Computed values

monoclinic ordered WSe0.5Te1.5 (Pm, #6), neutral selenium vacancy (V_{Se}) (site 1 of 2), pure-element reservoirs, 24-atom supercell by r2SCAN+D3(BJ) -> energy of formation 3.72 eV
orthorhombic Cu1 La2 O4 (Cmce, #64), oxygen-site nitrogen (N_{O}) (6-fold site), 12.5% N substitution by r²SCAN -> DOS within ~0.4 eV of EF 0.225 states/eV per atom
monoclinic C5 Ge3 Si7 Sn1 (Cm, #8) by r²SCAN -> volume per atom 14.5 Å^3/atom
Au2Ni3Sn2 (C2/m), (001) surface, 15.1 Å film by GGA-PBEsol -> DOS within ~0.2 eV of EF 0.736 states/eV per atom
hexagonal Mo1 Sn2 (P6222, #180) by optB88-vdW -> calculated bandgap energy 0.22 eV
monoclinic Mo2 Ti1 (P21/m, #11) by GGA-PBE (remark: doubtful: it includes the strain energy of another functional's geometry) -> formation energy from the elements -0.07 eV per atom
monoclinic Re1 S2 Se1 Te1 W1 (Pm, #6) by GGA-PBE -> DOS within ~0.4 eV of EF 0.405 states/eV per atom
orthorhombic Hf1 O4 Si1 (Cmmm, #65) by GGA-PBE -> volume per atom 10.4 Å^3/atom; vs observed: Hf1 O4 Si1 (I41/amd): volume 10.73 Å³/atom (diffraction)
orthorhombic ordered Sn0.5Ge0.5Se (Pmc21, #26), nanosheet, 1 ML by rev-vdW-DF2 (remark: doubtful) -> IP 4.48 eV
B32 LiZn, (111) slab, 10.5 Å thick film by GGA-PBEsol (remark: doubtful) -> DOS within ~0.2 eV of EF 0.333 states/eV per atom
tetragonal In1 Sn1 (P4/mmm, #123) by DFT-LDA -> DOS within ~0.4 eV of EF 0.539 states/eV per atom
C2Si (P3m1) by SCAN (remark: doubtful: it includes the strain energy of another functional's geometry) -> formation energy from the elements 0.23 eV per atom
tetragonal Co1 Ni2 Si6 (I4/mmm, #139), (100) slab, 3.8 Å thick film by GGA-PBE -> WF 4.63 eV
alpha-CsCl by HSE06@PBE -> calculated maximum bandgap in the neighbourhood of the Fermi energy 6.644 eV, calculated gap between the highest occupied and lowest unoccupied levels 6.644 eV; vs observed: band gap 8.3 eV (CsCl type, mostly low-temperature values)
B2NP (R3m), (11-20) surface, 8.7 Å film by HSE -> calculated bandgap energy 1.09 eV
SeS11 (C2) by PBE+D3(BJ) (remark: doubtful) -> cell length a 14.96 angstrom, b-axis length 8.601 angstrom
rhombohedral Al1 Ga2 O6 Ti1 (R3, #146) by GGA-PBE (remark: doubtful: it includes the strain energy of another functional's geometry) -> formation energy referenced to the R3 phases of TiAl3O6 and TiGa3O6 6.037 meV/atom
WGeSi (I4mm), In substituting for Si, 1 in 9 by DFT-LDA (remark: doubtful: it includes the strain energy of another functional's geometry) -> energy of substitution 1.83 eV
monoclinic ordered Sc0.8In0.2N (C2/m, #12), nitrogen-site selenium (Se_{N}) (next to 2 In and 4 Sc), 1/15 substitution by GGA-PBE -> cell length a 10.80 angstrom, b-axis length 3.267 angstrom, lattice constant c 8.033 angstrom, average nearest-neighbor distance at the 6-coordinate dopant site 2.546 angstrom, ΔV/V (per-atom volumes) 4.940 %
rhombohedral ordered Ga0.8Al0.2As (R3m, #160), (11-20) slab, 8.1 Å thick film by optB88-vdW -> calculated minimum direct band gap 1.217 eV; vs observed: Ga0.8Al0.2As (alloy, F-43m): band gap 1.7 eV (film, host layers of quantum well solar cell)
hexagonal Cd1 S1 (P63/mmc, #194), (11-20) slab, 3.8 Å thick film by HSEsol -> calculated bandgap energy 2.98 eV; vs observed: bulk Cd1 S1 (phase not stated): band gap 2.42 eV (direct, bulk)
tetragonal ordered AgAl0.5Ga0.5Te2 (I-4, #82) by r²SCAN -> mass per unit volume 5.569 g/cm3, ⟨dNN⟩ 2.675 angstrom, cell length a 6.364 angstrom, lattice constant c 12.12 angstrom, average distance d_avg from Ga to the 4 nearest atoms 2.644 angstrom, average distance d_avg from Al to the 4 nearest atoms 2.635 angstrom
wurtzite ZnS, sulfur-site arsenic (As_{S}), 1/18 substitution by DFT-LDA (remark: doubtful: it includes the strain energy of another functional's geometry) -> energy of substitution 2.91 eV
tetragonal C1 Hf4 P4 (I4/mmm, #139) by GGA-PBEsol (remark: doubtful: the cell is unstable against strain in DFT) -> elastic tensor component C11 122.5 GPa, elastic tensor component C12 143.1 GPa, elastic tensor component C13 69.21 GPa, elastic tensor component C33 104.8 GPa, elastic tensor component C44 -70.81 GPa
BiAsSe2Te (R3m), sheet, 1 layer by HSE06@PBE (remark: doubtful) -> electron affinity (EA) 4.50 eV
monoclinic Mg1 Pb4 Se3 Te2 (Cm, #8) by SevenNet-0 (machine-learned potential) -> volume per atom 30.4 Å^3/atom
orthorhombic ordered W0.5Mo0.5Si2 (Cmme, #67) by PET-MAD-S 1.6 (machine-learned potential) -> formation energy from the elements -0.39 eV per atom
tetragonal Br1 Cl2 Na3 (I4/mmm, #139), neutral chlorine vacancy (V_{Cl}), pure-element reservoirs, 30-atom supercell by GGA-PBEsol -> energy of formation 4.41 eV
HfZrTiN3 (Imm2), (010) surface, 8.9 Å film by r2SCAN+SOC -> DOS within ~0.2 eV of EF 0.433 states/eV per atom
monoclinic S5 Ta3 Te1 (Cm, #8) by PBE+D3(BJ) -> cell length a 15.81 angstrom, b-axis length 3.327 angstrom, lattice constant c 7.450 angstrom, mass per unit volume 7.427 g/cm3, ⟨dNN⟩ 2.466 angstrom, lattice angle β of the conventional cell 108.6 °
TaSn3Se8, Sb substituting for Sn (site 1 of 2) in a sheet, 1 in 6 by r²SCAN -> DOS within ~0.4 eV of EF 0.163 states/eV per atom
trigonal Co1 Fe3 Ni2 (P3m1, #156), nickel-site platinum (Pt_{Ni}) (next to 2 Co, 9 Fe and 3 Ni), 25% Pt substitution by DFT-LDA -> DOS within ~0.4 eV of EF 0.955 states/eV per atom, spin polarization ratio near the Fermi energy -41.07 %, total spin magnetic moment of the cell 21.07 Bohr magnetons, maximum atom-resolved spin moment 2.619 Bohr magnetons